Simulation summary

Task: estimate the PBEsol on HSE06 bands + spin-orbit coupling result for CdAlSbSe (R3m).
Answer: μ_h in the basal plane at room temperature 375.6 cm2/V·s, μ_h,c (300 K) 62.03 cm2/V·s, μ_p (∥ strained plane, avg., 300 K) 375.6 cm2/V·s and μ_p normal to the strained plane at room temperature 62.03 cm2/V·s

Task: estimate the MS-PBEl result for TiAuAl2 (P4/mmm).
Answer: atomic volume 15.8 Å³/atom

Task: estimate the r2SCAN meta-GGA result for LuZnPO (R-3m).
Answer: static dielectric constant κ 17.9

Task: estimate the HISS result for Hg5SeTe4 (R3m).
Answer: atomic volume 33.4 Å³/atom

Q: What does MACE-MPA-0 (machine-learned potential) give for Mg3Cd3S4Te2 (P3m1)?
A: The elastic stiffness c44 is 12.65 GPa, the Poisson's ratio from the Hill-averaged bulk and shear moduli is 0.348, the longitudinal acoustic velocity (polycrystalline average) is 4.051 km/s, the S-wave velocity of the polycrystalline material is 1.955 km/s and the Θ_D (elastic) is 214.3 K.

Q: What does r2SCAN meta-GGA give for SmSb2O4Br (P4/mmm)?
A: The computed bandgap is 0.28 eV.

Task: estimate the BLYP result for SrCu4Ag (F-43m).
Answer: formation energy -0.12 eV/atom

Task: estimate the PET-OMat-S+D3(BJ) (machine-learned potential) result for Na2LiTaS4 (P-42m) (-2% uniaxial strain along [100]).
Answer: lowest optical-branch frequency at the BZ center (negative for an imaginary mode) 12.12 1/cm

Q: What does r2SCAN meta-GGA give for NaAgAsCl6 (C2)?
A: The lowest optical-branch frequency at the BZ center (negative for an imaginary mode) is 45.87 1/cm.

Task: estimate the HSE06 hybrid DFT result for CaCd2PdPt (Cmcm) (on the lattice of CaMg2PdPt).
Answer: computed bandgap 0.00 eV

Q: What does DFT-LDA give for α-WCl6?
A: The atomic volume is 22.3 Å³/atom.
Measurements on it find a volume of 25.50 Å³/atom (diffraction).

Task: estimate the DFT-LDA result for Sn3Ge2Te10 (P-3m1).
Answer: formation energy -0.09 eV/atom

Task: estimate the HSE06 hybrid DFT result for SnHfSiGeO7 (P1).
Answer: length of lattice vector a 4.755 Å, unit cell dimension b 5.617 Å, c-axis lattice parameter 5.661 Å, calculated density 5.824 g/cc and average nearest-neighbour interatomic distance 1.764 Å

Task: estimate the HSE06 hybrid DFT result for CaCuTeF (P4/nmm) (-1.5% biaxial strain in the (001) plane).
Answer: computed E_g^dir 2.735 eV, E_strained − E_unstrained 2.742 meV atom⁻¹ and mean in-plane stress σ_∥ (positive = tensile) -1.562 GPa

Q: What does PET-MAD-S 1.6 (machine-learned potential) give for zinc-blende CdSe (F-43m)?
A: The κ_l,avg (300 K) is 9.887 W/mK and the average lattice thermal conductivity of the isotopically pure crystal at room temperature is 10.25 W/mK.
As measured, CdSe (wurtzite, P63mc) has a thermal conductivity of 9 W/(m K) (300 K).

Task: estimate the PET-OMAD-S+D3(BJ) (machine-learned potential) result for Ga3AlAsSb3 (Cm).
Answer: atomic volume 26.2 Å³/atom

Q: What does PET-OMat-S (machine-learned potential) give for Ga4N2PAs (I-4)?
A: The κ_l,avg (300 K) is 38.03 W/mK, the κ_L perpendicular to c at room temperature is 39.52 W/mK, the lattice thermal conductivity κ_L along c at room temperature is 35.06 W/mK and the average lattice thermal conductivity of the isotopically pure crystal at room temperature is 39.23 W/mK.

Q: What does GLLB-SC give for AlInGa2S4Se2 (P1)?
A: The computed E_g^dir is 1.894 eV.

Q: What does TPSS give for Zr2CuZn (P4/mmm) (on the lattice of Zr2AuZn)?
A: The density of states N(E) averaged over approximately E_F ± 0.2 eV is 1.148 states/eV per atom and the average v_F is 2.977 10⁵ m/s.

Q: What does GGA-PBEsol give for InGaP2 (Cm)?
A: The atomic volume is 22.6 Å³/atom.

Q: What does HSE12 give for Ba6Sr2MgCa3 (Imm2) (+0.75% uniaxial strain along [100])?
A: The computed bandgap is 0.00 eV.

Task: estimate the r2SCAN meta-GGA result for Ni7Cu (Fm-3m) (on the lattice of Pd7Cu).
Answer: spin polarisation near the Fermi level -75.96 % and maximum local spin moment 0.899 μB

Q: What does GGA-PBEsol give for Zn4Pt2InAl (P-6m2)?
A: The atomic volume is 16.3 Å³/atom.

Q: What does r2SCAN meta-GGA give for Sc3AgGa2 (P4/mmm)?
A: The density of states N(E) averaged over approximately E_F ± 0.2 eV is 0.681 states/eV per atom.